PBE gives TaTi2C2Si in P63mc (biaxial ε_∥ = +1.5%, (0001) plane) a strain perpendicular to the (0001) plane of -1.271 %.

r2SCAN gives zinc-blende CdTe in F-43m (remark: without LO-TO splitting) an ω_max(Γ) of 137 cm^-1. When CdTe (F-43m) is measured, the highest zone-centre phonon is 141 cm⁻¹ (Raman scattering).

LDA predicts that an atomically thin sheet of GeSe (+3.2% equibiaxial in-plane strain) has a hole effective mass (harmonic mean over directions) of 0.225 m_e, a strain energy E_s of 16.61 meV per atom and a mean normal membrane stress (tension positive) of 1.980 N/m.

PBE+D3 predicts that cubic K2SiF6 in Fm-3m (uniaxial strain ∥ [001]: -0.8%) has a strain energy E_s of 0.172 meV per atom and an axial stress under uniaxial loading (tensile positive) of -0.190 GPa.

GFN1-xTB (tight binding) gives AlGa5N6 in Cm a Hill shear modulus of 52.13 GPa, a polycrystalline Young's modulus (Hill) of 132.8 GPa, a Poisson's ratio (Voigt–Reuss–Hill average) of 0.273, an empirical-model Hv of 7.872 GPa, a polycrystalline longitudinal sound velocity of 5.810 km/s and a transverse sound velocity v_t of the polycrystalline aggregate of 3.245 km/s.

PBE predicts that GeSiO4 in P1 (ordered P1 structure with 25% unlike-atom pairs) (remark: doubtful: the cells may differ in a second way, such as a distortion that only some of them made, so their differences needn't come from the stated change) has a theoretical band gap of 3.89 eV.

PET-OMat-S (machine-learned potential) gives Al3Pd5 in Pbam (biaxial ε_∥ = +3%, (010) plane) a volume of 15.1 Å³ per atom.

PBEsol predicts that HfNi2Si2 in I4/mmm (+2% uniaxial strain along [001], other dimensions held) has an electronic density of states near the Fermi level (within about 0.2 eV) of 0.554 states/eV per atom, a strain energy E_s of 4.538 meV per atom and an axial stress under uniaxial loading (tensile positive) of 5.554 GPa.

SCAN gives CsCl-type AgF (biaxial ε_∥ = -1%, (001) plane) (remark: doubtful) an electronic density of states near the Fermi level (within about 0.2 eV) of 0.058 states/eV per atom.

PBEsol predicts that Al4As3Sb in Cm has a theoretical smallest direct gap of 1.029 eV.

rev-vdW-DF2 gives CuGe2SnO5 in P3m1 (under biaxial strain of +1.5% in the (0001) plane, other dimensions fixed) a theoretical band gap of 0.00 eV.

HSE06@PBE predicts that c-Hf3N4 has a theoretical band gap of 2.14 eV. In the lab, it shows a band gap of 1.8 eV (at an unstated temperature, by x-ray absorption and emission).

PBE+D3(BJ) predicts that 4H-Ge (at 8 GPa) has a volume of 21.1 Å³ per atom. In the lab, Ge (Fd-3m) at ambient pressure shows a volume of 22.63 Å³/atom (298 K, diffraction).

PET-OMAD-S (machine-learned potential) predicts that SnPbAs2 in R3m (remark: doubtful: it includes the strain energy of another functional's geometry) has a formation enthalpy of 0.06 eV atom⁻¹.

PBEsol gives La2NiHfO6 in P4/mmm a formation enthalpy of -2.88 eV atom⁻¹.

SevenNet-l3i5 (machine-learned potential) predicts that AlIn2ScO6 in R3 has a Hill shear modulus of 72.13 GPa, a polycrystalline Young's modulus (Hill) of 189.6 GPa, an elastic stiffness constant C11 of 296.0 GPa, an elastic stiffness constant C12 of 152.1 GPa, an elastic stiffness constant C13 of 106.5 GPa and an elastic stiffness constant C33 of 234.7 GPa.

PET-MAD-S 1.6 (machine-learned potential) gives GaCo2CuO4 in C2/m (under biaxial strain of +2.4% in the (100) plane, other dimensions fixed) a strain energy E_s of 13.72 meV per atom and a mean in-plane normal stress in the tension-positive convention of 8.517 GPa.

PBE predicts that Ni2MgO4 in Fddd (remark: not the ground state) has a formation enthalpy of -1.33 eV atom⁻¹.

PBEsol predicts that Al3NAs2 in Imm2 has a volume of 17.8 Å³ per atom.

PBE gives LiNa4F5 in I4/mmm an a of 3.273 Å, a cell length c of 22.82 Å, a crystallographic density D_x of 2.635 g cm⁻³ and a nearest-neighbor distance averaged over all atoms of 2.213 Å.

SevenNet-l3i5 (machine-learned potential) predicts that RuHfPb2O6 in C2/m has a Hill shear modulus of 43.91 GPa, a polycrystalline Young's modulus (Hill) of 121.5 GPa, a Poisson's ratio (Voigt–Reuss–Hill average) of 0.384, a polycrystalline longitudinal sound velocity of 4.877 km/s, a transverse sound velocity v_t of the polycrystalline aggregate of 2.116 km/s and a θ_D from elastic constants of 299.8 K.

PBE gives Sn3Ge in P-4m2 (remark: without LO-TO splitting) an ω_max(Γ) of 196 cm^-1.

rVV10 predicts that SiC in P3m1 has an a of 2.818 Å, a cell length c of 10.18 Å, a crystallographic density D_x of 2.852 g cm⁻³ and a nearest-neighbor distance averaged over all atoms of 1.804 Å. In the lab, SiC (phase not stated) shows a density of 3.2 g/cm³ (fiber).

r2SCAN predicts that GeBiInS4 in I-4m2 (at 2 GPa) has an electronic density of states near the Fermi level (within about 0.2 eV) of 0.060 states/eV per atom.